First-principles data

* Cu1 F8 Mg1 Sr1 (Cm): HSE06 threshold energy for strong absorption (10 per micrometer) 2.214 eV, optical reflectivity at a wavelength of 589 nm 23.04 %, n(589 nm) 2.833, extinction coefficient at 589 nm 0.178, n(193 nm) 0.892, extinction coefficient at 193 nm 0.086
* Mn2Fe5 (P-1): r²SCAN formation energy from the elements 0.11 eV/atom
* blue gold (AuIn2), Ti_Au defect, 1 in 8: r2SCAN+SOC substitutional energy 1.72 eV
* Ag1 In4 (I4/mmm), (110) surface, 7.0 Å film: MACE-MPA-0 (machine-learned potential) specific surface energy 0.40 J m⁻²
* Ag1 Ba1 Si1 (P213), (001) surface, 13.6 Å film: TASK work function 2.91 eV
* high-pressure clinoenstatite (magnesium metasilicate), Pb_Si defect, 12.5% Pb: B3LYP calculated largest energy gap near the Fermi level 4.499 eV, calculated gap between the highest occupied and lowest unoccupied levels 4.499 eV [experiment: undoped MgSiO3 (enstatite, Pbca): band gap = 8.8 eV (300 K, normal-incidence specular reflectance)]
* Ca1 P1 S3, neutral S_P defect in a sheet, 40-atom cell: r²SCAN net μ_spin per cell 1 Bohr magnetons, maximum site-projected spin moment 0.159 Bohr magnetons
* Cd2 In1 O6 Sb1 (R3): GW (G0W0@PBE) calculated largest energy gap near the Fermi level 1.872 eV, calculated gap between the highest occupied and lowest unoccupied levels 1.872 eV
* Br1 Cu1 I1 Na1 (P3m1), (11-20) surface, 8.7 Å film: PET-OMAD-S (machine-learned potential) specific surface energy 0.12 J m⁻²
* Pd1 Pt4 Ti5 (P4/mmm): PET-OMat-S (machine-learned potential) cell volume per atom 15.5 Å^3/atom
* Al4 Co1 Ni1 Pt4 Ti2 (Cm): EAM (force field) transverse acoustic velocity vT in polycrystalline form 2.200 km/s, Debye characteristic temperature from elastic data 299.6 K
* Cu4 K2 Nb2 Se7 Te1 (P1), close pair: GGA-PBEsol calculated largest energy gap near the Fermi level 1.297 eV, calculated gap between the highest occupied and lowest unoccupied levels 1.297 eV
* TiPt4Se5Te5 (P3m1), S substituting for Te (site 2 of 5), 1 in 15: rVV10 density of states within about 0.4 eV of the Fermi energy 0.450 states/eV per atom, spin polarization P close to the Fermi level 8.20 %, net μ_spin per cell 0.629 Bohr magnetons, maximum site-projected spin moment 0.193 Bohr magnetons
* Ag1 As1 In2 Te2 (I-4m2): BEEF-vdW cell volume per atom 34.1 Å^3/atom
* Ga1 In4 Mg4 (Cm): GGA-PBEsol cell volume per atom 22.3 Å^3/atom
* Hf2 N3 V1 (P-3m1), W_V defect, 1 in 4: PBEsol+DMFT largest local d moment surviving at long times in the paramagnet 1.855 Bohr magnetons, maximum short-time (τ = 0) d-shell moment 2.365 Bohr magnetons
* beta-tellurium(VI) oxide, (10-10) surface, 4.3 Å film: HSE06 (remark: doubtful: the cells may differ in a second way, such as a distortion that only some of them made, so their differences needn't come from the stated change) calculated VBM–CBM gap 3.32 eV [experiment: bulk TeO3 (VF3-type rhombohedral (phase I, beta-TeO3), R-3c): band gap = 3.25 eV (powder)]
* Ir1 Si3 Th1 (I4mm), under -2% of biaxial strain in the (001) plane (on the ordered crystal's own axes): PBEsol+SOC density of states within about 0.4 eV of the Fermi energy 0.388 states/eV per atom
* Cs4 S1 Se1 (R-3m), neutral V_S defect, 24-atom cell, from the pure elements: HSE06 (remark: doubtful: it includes the strain energy of another functional's geometry) defect formation enthalpy ΔHf 3.92 eV
* Ge5Si3 (Amm2): LDA calculated largest energy gap near the Fermi level 0.222 eV, calculated gap between the highest occupied and lowest unoccupied levels 0.222 eV
* Hf2Fe3Sn (P63/mmc), (10-10) surface, 13.1 Å film: r²SCAN (remark: doubtful: it includes the strain energy of another functional's geometry) specific surface energy 2.43 J m⁻²
* Al1 Co2 Ti2 (P4/mbm): MACE-MPA-0 (machine-learned potential) Hill-averaged shear modulus GH 50.89 GPa, E_Hill 137.1 GPa, C11 209.3 GPa, C12 150.6 GPa, C13 109.3 GPa, C33 196.6 GPa
* Mg2PdBi (P4/mmm), (110) surface, 9.3 Å film: r²SCAN specific surface energy 0.66 J m⁻²
* C2 Ce1 Co1 (Cc), (010) surface, 5.2 Å film: GGA-PBEsol ionization potential (IP) 3.23 eV
* Au2 Ca1 (Imma), neutral N_i defect, 24-atom cell, Ca-rich: LDA (remark: doubtful: it includes the strain energy of another functional's geometry) defect formation enthalpy ΔHf 0.43 eV
* Ba2Si (Pnma), (001) surface, 14.9 Å film: HSE12s ionization potential (IP) 2.06 eV
* Pt3Al (I4/mcm), Ni substituting for Al, 1 in 8: r²SCAN (remark: doubtful: the cell's symmetry or starting geometry may have kept it from a lower structure) density of states within about 0.4 eV of the Fermi energy 0.772 states/eV per atom
* SnGe3Se8 (C2), P substituting for Se (site 4 of 4), 1 in 24: HSE06 (remark: doubtful) calculated largest energy gap near the Fermi level 1.427 eV
* MgZnHf4O10 (Amm2): r²SCAN density 7.594 g/cc, mean nearest-neighbour (NN) spacing 2.007 Å, a-axis length 10.43 Å, cell parameter along the b axis 3.937 Å, cell length c 10.27 Å, average distance from Mg to its 6 nearest neighbors 2.143 Å
* AlB4N5 (Imm2), neutral Al vacancy, 50-atom cell, from the pure elements: mBEEF (remark: doubtful: it includes the strain energy of another functional's geometry) defect formation enthalpy ΔHf 6.01 eV
* Al3 Co2 Cu1 (P4/mmm): r2SCAN+SOC density of states within about 0.4 eV of the Fermi energy 0.370 states/eV per atom
* Al4 Ir3 Pt1 (P4/mmm), (110) surface, 4.1 Å film: GGA-PBEsol density of states within about 0.2 eV of the Fermi energy 0.666 states/eV per atom